Compound & Space group & Case & measured & Theory & Remark & Result \\
\hline
Ni$_{3}$Pd & Cmmm & - & - & PBEsol & - & lowest optical phonon at the zone centre (negative if imaginary) 113.1 cm⁻¹ \\
TaZrSiGe & Pmm2 & - & - & PET-MAD-S 1.6 (machine-learned potential) & - & lowest optical phonon at the zone centre (negative if imaginary) 37.49 cm⁻¹ \\
NiAs-type MgTe & P63/mmc & - & - & r2SCAN & - & lowest optical phonon at the zone centre (negative if imaginary) 92.65 cm⁻¹; mean electronic relative permittivity 7.584; long-wavelength refractive index (mean over directions) 2.754 \\
ordered Sn$_{0.5}$Si$_{0.5}$C & P3m1 & on the lattice of PbSiC2 & - & PBEsol & - & lowest optical phonon at the zone centre (negative if imaginary) 85.66 cm⁻¹ \\
CaH$_{2}$O$_{2}$ & - & sheet & - & PBEsol+U & - & lowest optical phonon at the zone centre (negative if imaginary) 241.3 cm⁻¹ \\
TaSe$_{2}$ & - & sheet, +2% uniaxial strain in its plane, at right angles to a shortest lattice vector & - & PBEsol & - & lowest optical phonon at the zone centre (negative if imaginary) 133.3 cm⁻¹ \\
β-GaS & P6$_{3}$/mmc & - & electronic permittivity = 5.3 (hexagonal, along c), refractive index = 2.715 (at 633 nm) & PBE+D3(BJ) & - & lowest optical phonon at the zone centre (negative if imaginary) 20.89 cm⁻¹; mean electronic relative permittivity 6.499; long-wavelength refractive index (mean over directions) 2.549 \\
TiPbO$_{3}$ & Amm2 & - & TiPbO3 (P4mm): electronic permittivity = 6.25, refractive index = 2.668 (ceramic, at 633 nm, 300 K, ellipsometry) & PBEsol & - & lowest optical phonon at the zone centre (negative if imaginary) 54.15 cm⁻¹; mean electronic relative permittivity 7.540; long-wavelength refractive index (mean over directions) 2.746 \\
Al$_{2}$RuCo & P4/mmm & - & - & MACE-MPA-0 (machine-learned potential) & - & lowest optical phonon at the zone centre (negative if imaginary) 165.1 cm⁻¹ \\
Al$_{2}$CuNi & P4/mmm & +3% uniaxial strain along [001] & - & PBEsol & - & lowest optical phonon at the zone centre (negative if imaginary) 147.0 cm⁻¹ \\
KLuS2 & R-3m & at 0.5 GPa & - & MACE-MPA-0 (machine-learned potential) & - & lowest optical phonon at the zone centre (negative if imaginary) 95.35 cm⁻¹ \\
SnSeTe & - & sheet & - & LDA & - & lowest optical phonon at the zone centre (negative if imaginary) 27.66 cm⁻¹ \\
LiNbO3-type MgSiO$_{3}$ & - & - & MgSiO3 (Pbca): electronic permittivity = 2.66 (along c, 60 K, polarised infrared reflectance); MgSiO3 (enstatite, Pbca): size of the birefringence = 0.009 (single crystal, at 589 nm, natural mineral, gamma minus alpha); MgSiO3 (phase not stated): refractive index = 1.65 (at 589 nm) & PBEsol & - & lowest optical phonon at the zone centre (negative if imaginary) 268.4 cm⁻¹; mean electronic relative permittivity 3.352; long-wavelength refractive index (mean over directions) 1.831; birefringence (extraordinary less ordinary index) 0.008 \\
GeZrO$_{3}$ & Amm2 & - & - & PBE & - & lowest optical phonon at the zone centre (negative if imaginary) -220.0 cm⁻¹ \\
Sn2ZrTiO6 & P4mm & - & - & MACE-MPA-0 (machine-learned potential) & doubtful: it relaxed to a cell whose proportions differ from the given one's by over 8% & lowest optical phonon at the zone centre (negative if imaginary) -25.98 cm⁻¹ \\
TeSe$_{3}$ & P4/mmm & +0.8% uniaxial strain along [001] & - & r2SCAN & - & lowest optical phonon at the zone centre (negative if imaginary) 62.61 cm⁻¹ \\
CuLaOSe & P4/nmm & on the lattice of LaCuOS & - & PBEsol & - & lowest optical phonon at the zone centre (negative if imaginary) 68.22 cm⁻¹; mean electronic relative permittivity 8.607; long-wavelength refractive index (mean over directions) 2.934 \\
α-GeTe & R3m & - & - & PBEsol & - & lowest optical phonon at the zone centre (negative if imaginary) 78.21 cm⁻¹ \\
ordered Sn$_{0.2}$Si$_{0.8}$C & I$\bar{4}$m2 & +1.5% biaxial strain in the (001) plane, other dimensions held & - & PBE & - & lowest optical phonon at the zone centre (negative if imaginary) 140.2 cm⁻¹ \\
YSiGeNbO$_{8}$ & I$\bar{4}$m2 & - & - & LDA & - & lowest optical phonon at the zone centre (negative if imaginary) 87.44 cm⁻¹ \\
MnCuSeTe & R3m & - & - & PET-OMat-S (machine-learned potential) & not the ground state & lowest optical phonon at the zone centre (negative if imaginary) 57.94 cm⁻¹ \\
Mg$_{2}$GeO$_{4}$ & P$\bar{3}$m1 & +0.5% biaxial strain in the (0001) plane & unstrained Mg2GeO4 (Fd-3m): refractive index = 1.769 (powder, at 589 nm, grain immersion in white light) & PBE & - & lowest optical phonon at the zone centre (negative if imaginary) 124.0 cm⁻¹; mean electronic relative permittivity 3.143; long-wavelength refractive index (mean over directions) 1.773; birefringence (extraordinary less ordinary index) 0.070 \\
AgKI$_{2}$ & P$\bar{3}$m1 & - & - & SCAN & - & lowest optical phonon at the zone centre (negative if imaginary) -36.76 cm⁻¹ \\
Li2TaNbO6 & P4/m & - & - & SevenNet-l3i5 (machine-learned potential) & - & lowest optical phonon at the zone centre (negative if imaginary) -207.7 cm⁻¹ \\
CdI2-type VTe$_{2}$ & - & - & - & PBE+D3(BJ) & - & lowest optical phonon at the zone centre (negative if imaginary) 108.6 cm⁻¹ \\
Li$_{3}$Ag$_{2}$Cl$_{4}$Br & R3m & - & - & MACE-MPA-0 (machine-learned potential) & - & lowest optical phonon at the zone centre (negative if imaginary) 13.64 cm⁻¹ \\
BiSb3SeTe5 & R3m & - & - & MACE-MPA-0+D3(BJ) (machine-learned potential) & - & lowest optical phonon at the zone centre (negative if imaginary) 23.57 cm⁻¹ \\
AlGa$_{2}$In$_{3}$N$_{6}$ & P3m1 & - & - & GFN1-xTB (tight binding) & - & lowest optical phonon at the zone centre (negative if imaginary) 38.68 cm⁻¹ \\
ZrWS$_{3}$Se & P3m1 & - & - & GFN1-xTB (tight binding) & doubtful: it relaxed to a cell whose proportions differ from the given one's by over 8% & lowest optical phonon at the zone centre (negative if imaginary) 23.10 cm⁻¹ \\
MnCdSn2O6 & R3 & - & - & MACE-MPA-0 (machine-learned potential) & - & lowest optical phonon at the zone centre (negative if imaginary) 110.6 cm⁻¹ \\
In4PAs3 & Pm & - & - & PET-OMAD-S (machine-learned potential) & - & lowest optical phonon at the zone centre (negative if imaginary) 39.77 cm⁻¹ \\
Ta$_{2}$NaLiO$_{6}$ & P4/mmm & - & - & SevenNet-l3i5+D3(BJ) (machine-learned potential) & - & lowest optical phonon at the zone centre (negative if imaginary) -193.4 cm⁻¹ \\